Simulation summary

Task: estimate the optB88-vdW result for CaGe [Cmcm, #63].
Answer: volume 25.3 Å³/atom

Q: What does r2SCAN give for MgNiP [I4/mmm, #139]?
A: The volume is 14.0 Å³/atom.

Q: What does optB86b-vdW give for ScGaN<sub>2</sub> [R-3m, #166] (+2.4% [11-20] uniaxial strain)?
A: The volume is 10.6 Å³/atom.

Q: What does r2SCAN give for AcLaTl2Se2S2 [P2/m]?
A: The volume is 32.0 Å³/atom.

Task: estimate the BEEF-vdW result for RuIr3 [Cmmm].
Answer: volume 14.4 Å³/atom

Q: What does PBEsol give for K<sub>2</sub>PtSe<sub>2</sub> [Cmc2<sub>1</sub>, #36]?
A: The volume is 27.3 Å³/atom.

Q: What does r²SCAN+SOC give for Ti<sub>3</sub>Zn<sub>2</sub>Ga [P4/mmm, #123] ((001) in-plane biaxial strain of +1.5%)?
A: The volume is 15.4 Å³/atom.

Q: What does r²SCAN+D3(BJ) give for Zr<sub>3</sub>TiSe<sub>2</sub>Te<sub>6</sub> [P2/m, #10] ((001) in-plane biaxial strain of -1%)?
A: The volume is 28.5 Å³/atom.

Task: estimate the r²SCAN+rVV10 result for RuPd3 [Pm-3m].
Answer: volume 14.3 Å³/atom

Task: estimate the PET-MAD-S 1.6 (machine-learned potential) result for RuPb<sub>2</sub> [I4/mcm, #140] (P = 3 GPa).
Answer: volume 21.4 Å³/atom

Task: estimate the PBEsol result for NaTl<sub>2</sub>GaF<sub>6</sub> [P-3m1, #164].
Answer: volume 18.3 Å³/atom

Q: What does GAM give for SrRu2O6 [P-31m] (+0.8% biaxial strain in the (10-10) plane)?
A: The volume is 14.3 Å³/atom.

Task: estimate the GFN1-xTB (tight binding) result for InGa3Al4P8 [R3m].
Answer: volume 22.3 Å³/atom

Q: What does LDA give for BaCa<sub>2</sub>Sb<sub>2</sub> [P-3m1, #164]?
A: The volume is 36.2 Å³/atom.

Measurements on BaSe (Fm-3m) find a volume of 35.94 Å³/atom (diffraction).
Q: What does r2SCAN give for rock-salt BaSe [Fm-3m]?
A: The volume is 36.7 Å³/atom.

Q: What does PBEsol give for MgCu<sub>2</sub>Ga [C2/m, #12]?
A: The volume is 13.8 Å³/atom.

Task: estimate the r²SCAN-L result for tetragonal Y2TiMoO8 [I-4].
Answer: volume 12.1 Å³/atom

Task: estimate the PBEsol result for rhombohedral LuInC3N6 [R3].
Answer: volume 14.6 Å³/atom

Q: What does r2SCAN give for TiPtSi [P63mc]?
A: The volume is 15.4 Å³/atom.

Task: estimate the HSE06 result for Mg<sub>2</sub>ZrN<sub>2</sub> [P-3m1, #164].
Answer: volume 13.6 Å³/atom

Task: estimate the rVV10 result for Sb<sub>2</sub>N<sub>4</sub>Se<sub>3</sub>S [Cm, #8].
Answer: volume 25.3 Å³/atom

Q: What does PET-OMAD-S (machine-learned potential) give for Ta<sub>3</sub>NbRh<sub>4</sub>In<sub>2</sub> [Amm2, #38] ((010) in-plane biaxial strain of -0.8%)?
A: The volume is 16.4 Å³/atom.

Task: estimate the PET-OMAD-S (machine-learned potential) result for cesium tin bromide [R-3c, #167].
Answer: volume 37.7 Å³/atom

Q: What does r2SCAN give for Zr<sub>2</sub>GaBi<sub>3</sub> [P-4m2, #115]?
A: The volume is 24.5 Å³/atom.

Q: What does PET-OMat-S (machine-learned potential) give for Ga<sub>2</sub>SeTe<sub>2</sub> [Cm, #8]?
A: The volume is 31.2 Å³/atom.

Task: estimate the PBEsol result for Mg<sub>2</sub>CoZn<sub>2</sub>Hg [C2/m, #12].
Answer: volume 16.1 Å³/atom

Q: What does revTPSS give for rock-salt hafnium carbide [Fm-3m, #225] (+1.5% [110] uniaxial strain)?
A: The volume is 12.4 Å³/atom.

Task: estimate the r2SCAN result for BaIrRhO<sub>6</sub> [P312, #149] (+0.5% [0001] uniaxial strain).
Answer: volume 15.0 Å³/atom

Q: What does SevenNet-0 (machine-learned potential) give for Fe<sub>4</sub>TiSi<sub>3</sub> [P4/mmm, #123]?
A: The volume is 11.1 Å³/atom.

Q: What does MACE-MPA-0 (machine-learned potential) give for V5WC3 [P3m1]?
A: The volume is 11.2 Å³/atom.

Q: What does r²SCAN+D3(BJ) give for Ca<sub>2</sub>AlBiO<sub>6</sub> [I4/m, #87]?
A: The volume is 11.6 Å³/atom.

Task: estimate the OFR2 result for Ti<sub>6</sub>BP<sub>2</sub> [P-62m, #189].
Answer: volume 13.8 Å³/atom